DFT results

| Crystal | Symmetry | Case | experiment | Functional | Remark | Result |
|---|---|---|---|---|---|---|
| Fe2 Ru2 V3 (0001) | R-3m, No. 166 | 11.8 Å film | - | SevenNet-0 (machine-learned potential) | - | E_surf 2.75 J/m^2 |
| TiCo2P2 | P-3m1 | - | - | PBEsol | - | bulk modulus B 192 GPa |
| scandium vanadate (010) | P2/c, No. 13 | 15.6 Å film | bulk ScVO4 (I41/amd): optical gap 3.49 eV (77 K, lowest band of the luminescence excitation spectrum) | HSE06 | - | calculated bandgap energy 3.81 eV |
| In11 Sr3 | C2/m, No. 12 | La replacing Sr (12-fold site), 1 in 6 | - | PBEsol | - | substitutional energy -0.15 eV |
| Cd1 Cl6 Rb2 Sn1 | R-3, No. 148 | Ba replacing Rb, 1 in 8 | - | r2SCAN+D3(BJ) | doubtful | substitutional energy -0.71 eV |
| As1 Ni3 S1 | - | film with its surfaces parallel to the (010) planes, about 13 Å thick (on the ordered crystal's own axes), with Te for the outermost S | - | HSE06 | - | density of states within about 0.2 eV of the Fermi energy 0.451 states/eV per atom |
| Fe2 Nb2 Y1 | I4/mmm, No. 139 | neutral N interstitial, 25-atom cell | - | optB88-vdW | - | density of states within about 0.4 eV of the Fermi energy 0.793 states/eV per atom |
| P1 Pd3 Sr1 | C2/m, No. 12 | neutral P interstitial, 30-atom cell, from the pure elements | - | PBEsol | - | E_form 0.75 eV |
| Ga1 Mn2 Mo1 | Fm-3m, No. 225 | - | - | PBEsol | - | θD from elastic constants 483.3 K |
| Cu7 Pd2 | P-31m, No. 162 | - | - | MEAM (force field) | - | bulk modulus B 155 GPa |
| silica | P1, No. 1 | Fe replacing Si (site 4 of 4), 1 in 8 | - | HSE06 | - | calculated energy gap between occupied and unoccupied states 2.440 eV; total magnetization of the cell 4 μB; maximum atom-resolved spin moment 3.233 μB |
| Eu1 Hg1 Pb1 (10-10) | P6_3mc, No. 186 | 4.3 Å film | - | HSEsol | - | work function φ 3.66 eV |